First-principles data

At the HSE level, Cd₅ZnTe₄Se₂ (space group #8) shows a formation enthalpy of -0.65 eV/atom.
According to HSE, Mo₃Co (space group #223) has a calculated VBM–CBM gap of 0.00 eV.
According to HSE, ordered AuAlSe₀.₅S₁.₅ (space group #1) has a crystallographic density Dx of 6.606 g/cm3, an average nearest-neighbour interatomic distance of 2.361 angstrom, a lattice constant a of 3.610 angstrom, a unit-cell edge length b of 6.221 angstrom, a length of lattice vector c of 7.030 angstrom and an average distance between S and its 4 nearest neighbours of 2.406 angstrom.
At the SevenNet-l3i5 (machine-learned potential) level, ZrRuRhGa (space group F-43m) (+2.25% shear strain between [110] and [001]) (remark: without LO-TO splitting) shows a highest optical phonon frequency at Γ of 182 cm^-1.
According to HISS, chalcopyrite CuAlS2 (space group I-42d) (-3% biaxial strain in the (110) plane) (remark: without LO-TO splitting) has a highest optical phonon frequency at Γ of 477 cm^-1. In experiments on unstrained CuAlS2 (I-42d), the highest zone-centre phonon is 446 cm⁻¹ (single crystal, 300 K, Raman scattering).
According to r²SCAN, GaAlSSe₂ (space group #9) ((001) biaxial strain, ε = -1.5%) has a lowest optical phonon frequency at Γ (imaginary shown as negative) of 67.27 cm^-1.
According to r2SCAN+D3(BJ), HfNb₃S₈ (space group #12) has a lowest optical phonon frequency at Γ (imaginary shown as negative) of 83.61 cm^-1.
According to r²SCAN, ordered Sn₀.₅Si₂.₅As₄ (space group #6) has a DOS within ~0.4 eV of EF of 0.172 states/eV per atom.
At the GGA-PBEsol level, Ge6SiC (space group R3m) (+1% uniaxial strain along [0001]) shows a DOS within ~0.2 eV of EF of 0.092 states/eV per atom, a strain energy of 1.068 meV atom⁻¹ and a longitudinal stress in uniaxial tension (+) or compression (−) of 1.726 GPa.
According to HSE, Na2AgAsSe4 (space group I-4) has an effective mass of electrons of 1.11 m_e.
At the r²SCAN level, MnFe₂Sn (space group #225) (remark: not the ground state; doubtful) shows a lowest optical phonon frequency at Γ (imaginary shown as negative) of 104.4 cm^-1.
According to PET-OMAD-S (machine-learned potential), As₂Al₂N₃P (space group #25) has a volume per atom of 14.1 Å3/atom.
At the v2-sregTM level, Ag₂Cu₂TiS₄ (space group #121) shows a hole effective mass (harmonic mean over directions) of 1.130 m_e.
According to MS-PBEl, BaSrAuAg (space group #216) has a formation enthalpy of -0.44 eV/atom.
According to rev-vdW-DF2, Ba₂ZnO₃ (space group #36) (remark: doubtful: it includes the strain energy of another functional's geometry) has a formation enthalpy of -2.39 eV/atom.
According to GGA-PBEsol, ordered Rb₀.₅K₁.₅NaAs (space group #156) has a bulk modulus B0 of 16 GPa.
At the MACE-MPA-0 (machine-learned potential) level, TaMoIr2 (space group Pmmm) shows a Hill-averaged shear modulus GH of 136.1 GPa, a VRH Young's modulus of 353.1 GPa, a Poisson's ratio from the Hill-averaged bulk and shear moduli of 0.297, a polycrystalline longitudinal sound velocity of 5.179 km/s, a vt (polycrystal) of 2.783 km/s and a Debye temperature ΘD from the average sound velocity of 370.1 K.
According to GGA-PBEsol, Cd₂GaPN₄ (space group #31) has a volume per atom of 12.2 Å3/atom.
According to BEEF-vdW, Ta2PtPd (space group Cmmm) has a vt (polycrystal) of 2.341 km/s and a Debye temperature ΘD from the average sound velocity of 306.0 K.
At the r2SCANh level, ordered CdS₀.₄Se₀.₆ (space group #160) ((0001) biaxial strain, ε = -0.5%) shows a calculated minimum direct band gap of 1.591 eV.
According to HSE, ordered In₀.₄Ga₀.₄Al₀.₂N (space group #160) has a calculated VBM–CBM gap of 1.60 eV.
At the EAM (force field) level, CuAg (space group #164) (remark: without LO-TO splitting) shows a highest optical phonon frequency at Γ of 228 cm^-1.
At the r²SCAN level, MgCdNb₂S₇ (space group #5) shows a calculated VBM–CBM gap of 0.74 eV.
According to r²SCAN, SrZrO3 (space group C2/m) has a lowest optical phonon frequency at Γ (imaginary shown as negative) of 93.62 cm^-1, a lattice thermal conductivity (κxx + κyy + κzz)/3 at 300 K of 6.566 W/(m·K) and an average κL at 300 K (isotopically pure) of 6.591 W/(m·K). As measured, SrZrO3 (Pnma) has a thermal conductivity of 0.0226 W/(cm K) (ceramic, 298.2 K, 88% dense).